Simulation summary

At the DFT-PBEsol level, Cu$_2$HgSiSe$_4$ in I$\bar{4}$2m, tetragonal (-1.5% biaxial strain parallel to (001)) (remark: doubtful: the gap is so narrow that the bands may be crossed or inverted) shows a calculated band gap of 0.03 eV.
At the DFT-PBEsol level, NaBiSe$_2$ in R3m, rhombohedral shows a conduction-band effective mass of 0.16 m₀.
At the PBE0 level, MgWS$_4$ in P2/c, monoclinic (-4.5% biaxial strain parallel to (100)) shows a calculated band gap of 1.39 eV.
At the r²SCAN+SOC level, CsZnTlF$_4$ in I4mm, tetragonal (under uniaxial strain of +3% in the [001] direction, other dimensions fixed) shows an E(ε) − E(0) of 1.970 meV/atom and a uniaxial stress (tension positive) of 1.071 GPa.
At the BEEF-vdW level, V5MoN6 in P-62m shows an average DOS within approximately ±0.4 eV of the Fermi level of 0.260 states/eV per atom.
At the GAM level, Sc$_6$N$_3$SO$_2$ in C2/m, monoclinic shows an average DOS within approximately ±0.4 eV of the Fermi level of 0.305 states/eV per atom and a formation energy referenced to the R$\bar{3}$m phases of Sc$_2$NO and Sc$_2$NS of 63.88 meV/atom.
At the DFT-HSE06 level, Ga$_2$Al$_2$B$_3$P$_7$ in Imm2, orthorhombic shows a calculated E$_g$^dir of 1.336 eV and a m$_h$* (harmonic average over directions) of 0.316 m₀.
According to DFT-HSE06, BaPb$_2$O$_3$ in Imma, orthorhombic (lattice parameters set to BaSn$_2$O$_3$ values) has an average distance from each atom to its closest neighbor of 2.245 angstrom and a ⟨d$_{NN}$⟩ (Pb site, 3-fold coordination) of 2.181 angstrom.
According to DFT-r2SCAN, Mg$_3$V$_2$O$_8$ in Cmce, orthorhombic (under uniaxial strain of +3.6% in the [001] direction, other dimensions fixed) (remark: without LO-TO splitting) has a highest optical phonon frequency at Γ of 913 1/cm.
At the DFT-r2SCAN level, Ba$_2$MgS$_3$ in Immm, orthorhombic shows a heat of formation of -2.03 eV/atom.
At the DFT-r2SCAN level, GePtO4 in I41md shows a calculated E$_g$^dir of 1.414 eV.
According to HISS+SOC, InAlP$_2$ in I$\bar{4}$2d, tetragonal (remark: without LO-TO splitting) has a highest optical phonon frequency at Γ of 453 1/cm.
At the DFT-PBEsol level, Li$_2$MgCdAs$_2$ in P$\bar{4}$m2, tetragonal (remark: doubtful) shows an average electronic part of the relative permittivity of 10.60 and a mean long-wavelength refractive index of 3.256.
According to rev-vdW-DF2, ZrSSe in P3m1, trigonal (P = 3 GPa) has a cell volume per atom of 22.2 Å³ per atom.
According to DFT-PBEsol, MoAu6Zn in P4/mmm has a calculated band gap of 0.00 eV.
At the PET-MAD-S 1.6 (machine-learned potential) level, BeZn$_4$S$_4$Te in R3m, rhombohedral shows a cell volume per atom of 20.2 Å³ per atom.
According to CHGNet 0.3.0 (machine-learned potential), Cu$_2$HgSiS$_4$ in Pc, monoclinic (remark: without LO-TO splitting) has a highest optical phonon frequency at Γ of 380 1/cm.
According to PET-OMat-S (machine-learned potential), V$_3$CuN in Pm$\bar{3}$m, cubic (lattice parameters set to Co$_3$CuN values) (remark: without LO-TO splitting) has a highest optical phonon frequency at Γ of 938 1/cm.
At the DFT-HSE06 level, TbY$_2$AuZn$_2$ in P$\bar{3}$m1, trigonal shows a net spin moment of 1.07 μ_B/atom.
At the DFT-PBEsol level, MgHf$_2$O$_5$ in Cmcm, orthorhombic shows a low-frequency dielectric constant of 12.2.
At the MACE-MPA-0 (machine-learned potential) level, Mg$_4$HfGe$_3$O$_{12}$ in P$\bar{1}$, triclinic shows a cell volume per atom of 10.0 Å³ per atom.
At the MACE-MPA-0 (machine-learned potential) level, RbCu$_3$OSe in P3m1, trigonal (remark: without LO-TO splitting) shows a highest optical phonon frequency at Γ of 510 1/cm.
According to DFT (LDA), MgZnPb$_2$As$_4$ in I$\bar{4}$, tetragonal has a heat of formation of -0.02 eV/atom.
According to DFT-PBEsol, AuCu in I4$_1$/amd, tetragonal (remark: without LO-TO splitting) has a highest optical phonon frequency at Γ of 181 1/cm.
According to r²SCAN-L, rock salt TaC in Fm$\bar{3}$m, cubic has a cell volume per atom of 11.2 Å³ per atom. In the lab, it shows a volume of 11.04 Å³/atom (diffraction).
At the DFT-HSE06 level, YNi$_3$Cu$_2$ in P6/mmm, hexagonal shows an average DOS within approximately ±0.2 eV of the Fermi level of 0.409 states/eV per atom, a polycrystalline shear modulus in the Voigt-Reuss-Hill approximation of 61.35 GPa, a Young's modulus (Voigt–Reuss–Hill average) of 160.0 GPa, an elastic stiffness c11 of 211.6 GPa, an elastic stiffness c12 of 97.97 GPa and an elastic stiffness c13 of 88.08 GPa.
According to DD-PBE0+SOC, Sc$_4$Al$_3$N$_7$ in R$\bar{3}$m, rhombohedral has a calculated E$_g$^dir of 2.061 eV.
At the DFT-PBEsol level, CoMn$_3$Ni$_4$ in P4/mmm, tetragonal (uniaxially strained by +2.4% along [110]) (remark: not the ground state) shows a calculated band gap of 0.00 eV.
At the PET-OMat-S (machine-learned potential) level, wurtzite CdSe in P6$_3$mc, hexagonal (-0.5% biaxial strain parallel to (0001)) shows a cell volume per atom of 29.7 Å³ per atom. In experiments on unstrained CdSe (P63mc), the volume is 28.05 Å³/atom (diffraction).
According to DFT-r2SCAN, WO$_3$ in P$\bar{4}$2$_1$m, tetragonal has a cell volume per atom of 13.9 Å³ per atom. Experimentally, WO3 (P21/c) has a volume of 13.22 Å³/atom (diffraction).
According to DFT-PBEsol, BaZn$_2$Al in R$\bar{3}$m, rhombohedral has an elastic stiffness c13 of 21.13 GPa, an elastic stiffness c33 of 70.77 GPa, an elastic stiffness c44 of 15.47 GPa, a polarization-averaged intraband plasma energy of 4.892 eV, a Drude ħω_p (ab-plane component) of 5.412 eV and a Drude plasma energy ħω_p along the c axis of 3.633 eV.
At the DFT (LDA) level, Ge$_3$S$_5$Te in P31m, trigonal shows a cell volume per atom of 20.3 Å³ per atom.